Simulation summary

| Formula | Space group | Functional | Atomic volume [Å3/atom] | measured |
|---|---|---|---|---|
| BeMg2As2 | P3m1, trigonal | r2SCAN+rVV10 | 19.2 | - |
| TaAlO4 | I41/a, tetragonal | r2SCAN | 9.6 | TaAlO4 (C2/m): volume = 11.73 Å³/atom (diffraction) |
| ZrNbP | P63mc | r2SCAN | 19.1 | ZrNbP (Pnma): volume = 17.08 Å³/atom (diffraction) |
| IrRhBa2N2 | C2/m, monoclinic | r2SCAN+rVV10 | 22.3 | - |
| CrScO2 | R-3m, rhombohedral | r2SCAN+U | 13.3 | - |
| MnLu6Te2 | P-62m, hexagonal | r2SCAN | 25.3 | - |
| In4Pd5Gd | P4/m, tetragonal | r2SCAN | 18.3 | - |
| Rb2CN2 | C2/m, monoclinic | r2SCAN | 20.6 | - |
| UMnF6 | R-3, rhombohedral | r2SCAN+rVV10 | 15.2 | - |
| WB | P-6m2, hexagonal | PBE | 11.5 | WB (I41/amd): volume = 10.27 Å³/atom (diffraction) |
| cubic antiperovskite Mg3AsN | - | HSEsol | 14.6 | - |
| Cs2SiSe3 | C2/m, monoclinic | HSEsol | 36.4 | - |